Within evGW0@r²SCAN, KNaCdTe2 [I-4m2] is found to have a calculated VBM–CBM gap of 2.1 eV.

Within DD-RSH-CAM, monoclinic zinc zirconium titanium nitride Zn$_2$ZrTiN$_4$ [P2/m, No. 10] is found to have a calculated VBM–CBM gap of 2.0 eV.

Within vdW-DF3-opt1, orthorhombic GeSi$_4$C [Imm2, No. 44] (using the SnSi$_4$C cell parameters) is found to have a calculated VBM–CBM gap of 0.0 eV.

β-BaZn$_2$As$_2$ was studied in HSE06, where its calculated VBM–CBM gap equals 0.3 eV. In experiments on it, the band gap is 0.23 eV (tetragonal ThCr2Si2-type (beta), ceramic, four-probe dc conductivity).

Within WC, rhombohedral yttrium aluminum oxide YAlO$_3$ [R$\bar{3}$c, No. 167] (-1.2% (0001) biaxial strain) is found to have a calculated VBM–CBM gap of 5.1 eV.

trigonal RuAl$_3$ intermetallic [P$\bar{3}$m1, No. 164] was studied in HSE06, where its calculated VBM–CBM gap equals 0.0 eV.

Within HSE06, In2AlGaSe4 [P1] is found to have a calculated VBM–CBM gap of 1.5 eV.

rhombohedral Te [R$\bar{3}$, No. 148] (at a pressure of 0.5 GPa) was studied in HSE06, where its calculated VBM–CBM gap equals 1.3 eV. When Te (P3121) at ambient pressure is measured, the band gap is 0.35 eV (300 K).